DFT results

Li2NbO6Ta (space group No. 146), pressure: 6 GPa / PBEsol / a: 5.050 Å / cell parameter along the c axis: 13.63 Å / volumetric mass density: 6.347 g/cm3 / average nearest-neighbor distance ⟨d_NN⟩: 1.913 Å
CoFeNi2 (space group No. 25), +1.2% equibiaxial strain in (100) / PBEsol / a: 3.425 Å / lattice parameter b: 3.550 Å / cell parameter along the c axis: 10.53 Å / volumetric mass density: 9.034 g/cm3 / average nearest-neighbor distance ⟨d_NN⟩: 2.445 Å / min. Ni–1NN distance: 2.446 Å
C15 Fe2Lu, nonmagnetic calculation / PBE / a: 7.035 Å / volumetric mass density: 10.94 g/cm3 / average nearest-neighbor distance ⟨d_NN⟩: 2.630 Å; vs measured: Fe2Lu (Fd-3m): a = 7.217 Å
sodium thioarsenate (Na3AsS4) (space group No. 114), pressure: 3 GPa / LDA / a: 6.666 Å / cell parameter along the c axis: 6.714 Å / volumetric mass density: 3.030 g/cm3 / average nearest-neighbor distance ⟨d_NN⟩: 2.385 Å / average of the 4 shortest interatomic distances from the As site: 2.177 Å
Co2Cu (space group No. 140), pressure: 6 GPa / PBE / a: 5.535 Å / cell parameter along the c axis: 4.507 Å / volumetric mass density: 8.728 g/cm3 / average nearest-neighbor distance ⟨d_NN⟩: 2.231 Å / min. Co–1NN distance: 2.219 Å / first-shell Co bond distance (max.): 2.412 Å
Hf3Si4Zr (space group No. 36), Cmc21 ordering, 40% unlike pairs / r2SCAN / a: 7.552 Å / lattice parameter b: 10.49 Å / cell parameter along the c axis: 6.895 Å / volumetric mass density: 8.985 g/cm3 / average nearest-neighbor distance ⟨d_NN⟩: 2.579 Å
Al3Au2Ga3Ir2 (space group No. 6), uniaxial strain ε = -0.8% along [001] / LDA / a: 5.187 Å / lattice parameter b: 4.242 Å / cell parameter along the c axis: 7.294 Å / volumetric mass density: 11.06 g/cm3 / average nearest-neighbor distance ⟨d_NN⟩: 2.507 Å / min. Au–1NN distance: 2.474 Å
Mg3O4Zn (space group No. 166) / PBEsol / a: 2.993 Å / cell parameter along the c axis: 29.24 Å / volumetric mass density: 4.442 g/cm3 / average nearest-neighbor distance ⟨d_NN⟩: 2.107 Å / min. Zn–1NN distance: 2.136 Å / first-shell Zn bond distance (max.): 2.136 Å
Mn3NSn (space group No. 115) / PBE / a: 3.962 Å / cell parameter along the c axis: 3.887 Å / volumetric mass density: 8.097 g/cm3 / average nearest-neighbor distance ⟨d_NN⟩: 2.123 Å
Sc9V4Fe (space group P63/mmc) / PBE / a: 8.562 Å / cell parameter along the c axis: 8.905 Å
K6Se4Zn (space group No. 186), +1.5% equibiaxial strain in (0001) / r2SCAN / a: 10.34 Å / cell parameter along the c axis: 7.780 Å / volumetric mass density: 2.837 g/cm3 / average nearest-neighbor distance ⟨d_NN⟩: 2.949 Å / min. Se–1NN distance: 2.526 Å / first-shell Se bond distance (max.): 2.552 Å
calcium metaniobate (CaNb2O6) (space group No. 60), -0.75% equibiaxial strain in (001) / LDA / a: 14.74 Å / lattice parameter b: 5.596 Å / cell parameter along the c axis: 5.182 Å / volumetric mass density: 5.003 g/cm3 / average nearest-neighbor distance ⟨d_NN⟩: 1.903 Å / min. O–1NN distance: 1.779 Å; vs measured: CaNb2O6 (Pbcn): a = 14.986, b = 5.748, c = 5.225 Å (powder, X-ray diffraction, on the paper's own axes); unstrained CaNb2O6 (orthorhombic, Pbcn): density = 4.78 g/cm³ (single crystal, X-ray density, X-ray diffraction)